compound; space group; system; method; result; observed
Si1 Ta1 V2; P4_2/mmc, no. 131; -; DFT-r2SCAN; magnetic moment 0.0 Bohr magnetons per atom; -
lithium cobalt silicate; I-42m, no. 121; -; PBE0; Eg^PBE0 5.38 eV; -
Bi1 Ca1 Cl1 O2; P4mm, no. 99; -; r²SCAN+rVV10; calculated band gap 2.4 eV; -
RaBa2Lu2UO9; P-3m1; -; DFT-r2SCAN; atomic volume 16 A^3/atom; -
Cl1 Ir1 S1; P6_3mc, no. 186; -; r²SCAN+rVV10; enthalpy of formation -0.6 eV per atom; -
Fe1 Gd1 O5 Ti1; Pbam, no. 55; -; r²SCAN+U; enthalpy of formation -3.0 eV per atom; -
cubic perovskite CsCaF3; Pm-3m; -; GW (G₀W₀@r²SCAN); calculated band gap 11.3 eV; -
Br1 Ge1 N1; P2_1, no. 4; -; r²SCAN+rVV10; signed distance to the hull of all other phases (positive above) 36 meV per atom; -
S6 Sn1 Te2; R-3, no. 148; -; r²SCAN+rVV10; "theoretical density 4.05 g/cm³; signed distance to the hull of all other phases (positive above) 40 meV per atom; E_coh per atom 3.13 eV per atom"; -
Ba3 C3 Ir1 N3; P-6, no. 174; -; DFT-r2SCAN; enthalpy of formation -0.6 eV per atom; -
Ni2In-type MnPtGa; -; -; DFT-r2SCAN; "highest magnetic moment on any atom 4.04 μB; saturation magnetisation μ_0M_s 1.05 T; magnitude of the spin polarization at the Fermi level 1 %; energy change from FM to the most stable non-FM ordering 9 meV per magnetic atom"; saturation moment per atom = 1.1 μB (single crystal, 2 K, SQUID-VSM magnetometry)
C2 Ca5 Li4; I4/mmm, no. 139; -; r²SCAN+rVV10; magnetic moment 0.0 Bohr magnetons per atom; -
Pt2 Te3; R-3m, no. 166; non-spin-polarized; optB86b-vdW; atomic volume 25 A^3/atom; Pt2 Te3 (R-3m): volume = 23.54 Å³/atom (diffraction)
Cs2PbTa2O7; Imm2; -; DFT-r2SCAN; atomic volume 16 A^3/atom; -
Ba1 Nb2 Rb1 S6; P-3m1, no. 164; -; DFT-r2SCAN; enthalpy of formation -1.5 eV per atom; -
KVTe2; P-3m1; -; r²SCAN+rVV10; atomic volume 29 A^3/atom; -